Rb2Mo3O10 in C2/c by r2SCAN, of the electrons alone, at long wavelengths → refractive index 1.747, birefringence 0.084
TlLuSe2 in R-3m by r2SCAN, of the electrons alone → refractive index 2.725, birefringence 0.150
NaPbP in P63mc by r2SCAN, of the electrons alone, at long wavelengths → refractive index 3.210, birefringence 0.585
Sr4SnW2O12 in R-3 by r2SCAN, of the electrons alone, at long wavelengths → refractive index 2.042, birefringence 0.087
ZnAu(CN)3 in Ima2 by r2SCAN, of the electrons alone, at long wavelengths → refractive index 1.538, birefringence 0.213
UV2O8 in Pban by r2SCAN, of the electrons alone, at long wavelengths → refractive index 2.542, birefringence 0.387
RbCaIrH6 in P3m1 by r2SCAN, of the electrons alone, at long wavelengths → refractive index 1.790, birefringence 0.166
genthelvite (Zn4Be3Si3O12S) by r2SCAN, of the electrons alone, at long wavelengths → refractive index 1.752, birefringence 0.000
Rb3Lu2(AsO4)3 in R-3c by r2SCAN, of the electrons alone, at long wavelengths → refractive index 1.683, birefringence 0.061
orthorhombic strontium fluoride by r2SCAN, of the electrons alone, at long wavelengths → refractive index 1.520, birefringence 0.004 [measured: refractive index = 1.482 (at 589 nm, 9-coordinate polymorph)]
Pt4Ge3As2Se3 in R3 by r2SCAN, of the electrons alone, at long wavelengths → refractive index 4.560, birefringence 0.004
ordered Rb0.5Li0.5Br in Cmc21 by r2SCAN, of the electrons alone, at long wavelengths → refractive index 1.610, birefringence 0.002
CaMgHf2N4 in R-3m by r2SCAN, of the electrons alone, at long wavelengths → refractive index 2.765, birefringence 0.319
chalcopyrite CaGeN2 by r2SCAN, of the electrons alone, at long wavelengths → refractive index 2.278, birefringence 0.071
monazite-type bismuth phosphate by r2SCAN, of the electrons alone, at long wavelengths → refractive index 2.043, birefringence 0.060
ReSeS (rhenium sulfide selenide) in F-43m by r2SCAN, of the electrons alone → refractive index 3.655, birefringence 0.000
NaCdP in P63/mmc by r2SCAN, of the electrons alone, at long wavelengths → refractive index 3.138, birefringence 0.748
Ti3O4(OH)4 in C2 by r2SCAN, of the electrons alone, at long wavelengths → refractive index 2.266, birefringence 0.247
KLiBeH4 in P63 by r2SCAN, of the electrons alone, at long wavelengths → refractive index 1.618, birefringence 0.004
Ca7GeN6 in Pbcn by r2SCAN, of the electrons alone, at long wavelengths → refractive index 2.362, birefringence 0.020
NaLi3(BF4)4 in P2/m by PBEsol, of the electrons alone, at long wavelengths → refractive index 1.351, birefringence 0.002
half-Heusler LiMgP in F-43m by r2SCAN, of the electrons alone → refractive index 2.487, birefringence 0.000
Rb2HgO2 in I4/mmm by r2SCAN, of the electrons alone, at long wavelengths → refractive index 1.715, birefringence 0.217
rankinite (tricalcium disilicate) by r2SCAN, of the electrons alone, at long wavelengths → refractive index 1.674, birefringence 0.008 [measured: refractive index = 1.644 (rankinite, at 589 nm, biaxial crystal), size of the birefringence = 0.009 (rankinite, single crystal, at 589 nm)]
AlB2P3O12 in C2 by r2SCAN, of the electrons alone, at long wavelengths → refractive index 1.608, birefringence 0.014
SnP2S6 in C2 by r2SCAN, of the electrons alone, at long wavelengths → refractive index 2.242, birefringence 0.437
Na2BeZnP2 in Ibam by r2SCAN, of the electrons alone → refractive index 2.689
NaAsS2 in C2/c by PBEsol, of the electrons alone, at long wavelengths → refractive index 2.764, birefringence 0.980
buetschliite (K2Ca(CO3)2) by r2SCAN, of the electrons alone, at long wavelengths → refractive index 1.571, birefringence 0.157 [measured: refractive index = 1.453 (at 589 nm, along c)]
Rb3TbF6 in R3 by r2SCAN, of the electrons alone, at long wavelengths → refractive index 1.406, birefringence 0.008
Li2HfF6 (lithium hexafluorohafnate) in P-31m by r2SCAN, of the electrons alone → refractive index 1.493, birefringence 0.007
LiBe2GaS4 in I-42m by r2SCAN, of the electrons alone → refractive index 2.212, birefringence 0.047